Simulation summary

Ge2N2O (Cmc2_1, no. 36), under uniaxial strain of +1.2% in the [001] direction | PBE | volume per atom 14.4 Å³ per atom; vs measured: unstrained Ge2N2O (Cmc21): volume 13.68 Å³/atom (diffraction)